Compound; Symmetry; System; Functional; Remark; Result; measured
Rb2CdSe2O6; No. 166; bismuth atom occupying a selenium lattice site, 1-in-6 replacement; N12; -; "calculated maximum bandgap in the neighbourhood of the Fermi energy 3.175 eV; calculated gap between the highest occupied and lowest unoccupied levels 0.455 eV"; undoped Rb2CdSe2O6 (R-3m): band gap = 4.75 eV (powder, UV-vis diffuse reflectance)
GaAl2Sb3; No. 9; tellurium atom occupying an antimony lattice site (site 1 of 3), doped with 16.7% tellurium; HSE06; -; "calculated maximum bandgap in the neighbourhood of the Fermi energy 1.191 eV; calculated gap between the highest occupied and lowest unoccupied levels 0.000 eV"; -
21R-carborundum; -; -; optB88-vdW; -; "calculated maximum bandgap in the neighbourhood of the Fermi energy 2.253 eV; calculated gap between the highest occupied and lowest unoccupied levels 2.253 eV"; band gap = 2.86 eV (21R, 4.2 K, indirect, exciton gap (exciton binding energy not added))
Cd3Zn4O7; Cm; -; HSE06; -; "calculated maximum bandgap in the neighbourhood of the Fermi energy 1.603 eV; calculated gap between the highest occupied and lowest unoccupied levels 1.603 eV"; -
SiSTe; No. 2; -; r2SCAN+D3(BJ); -; "calculated maximum bandgap in the neighbourhood of the Fermi energy 2.016 eV; calculated gap between the highest occupied and lowest unoccupied levels 2.016 eV"; -
K2S2O5; No. 11; neutral vacant oxygen site (site 1 of 3), cell size N_atoms = 36; r2SCAN+D4; -; "calculated maximum bandgap in the neighbourhood of the Fermi energy 2.804 eV; calculated gap between the highest occupied and lowest unoccupied levels 2.804 eV"; -
RbFeS2O8; P-3; neutral Fe-on-S antisite, 36-atom cell; HSE06; not the ground state; "calculated maximum bandgap in the neighbourhood of the Fermi energy 3.094 eV; calculated gap between the highest occupied and lowest unoccupied levels 3.094 eV; total spin moment per cell 17 Bohr magnetons; largest atomic spin magnetic moment 4.200 Bohr magnetons"; -
Hg2Zn2SeTe3; P-4m2; Sb substituting for Zn, 1 in 8; r2SCAN+D3(BJ)-ATM; -; "calculated maximum bandgap in the neighbourhood of the Fermi energy 0.375 eV; calculated gap between the highest occupied and lowest unoccupied levels 0.000 eV"; -
half-Heusler ZrPdGe; No. 216; nickel atom occupying a palladium lattice site, 1-in-16 replacement; PBEsol; -; "calculated maximum bandgap in the neighbourhood of the Fermi energy 0.631 eV; calculated gap between the highest occupied and lowest unoccupied levels 0.631 eV"; -
NaMn3O6; No. 12; phosphorus atom occupying an oxygen lattice site (site 1 of 2), 1-in-18 replacement; HSE06; -; "calculated maximum bandgap in the neighbourhood of the Fermi energy 1.031 eV; calculated gap between the highest occupied and lowest unoccupied levels 0.740 eV; total spin moment per cell 25 Bohr magnetons; largest atomic spin magnetic moment 3.272 Bohr magnetons"; -
thortveitite (Sc2Si2O7); C2/m; Ir substituting for Si, 1 in 8; HSE06; -; "calculated maximum bandgap in the neighbourhood of the Fermi energy 2.516 eV; calculated gap between the highest occupied and lowest unoccupied levels 2.516 eV; total spin moment per cell 1 Bohr magnetons; largest atomic spin magnetic moment 0.486 Bohr magnetons"; -
Mg3Pb3P2TeO14; P321; F substituting for O (site 3 of 3), 1 in 28; HSE06; -; "calculated maximum bandgap in the neighbourhood of the Fermi energy 2.390 eV; calculated gap between the highest occupied and lowest unoccupied levels 1.710 eV; total spin moment per cell 1 Bohr magnetons; largest atomic spin magnetic moment 0.178 Bohr magnetons"; undoped Mg3Pb3P2TeO14 (trigonal, P321): band gap = 4.96 eV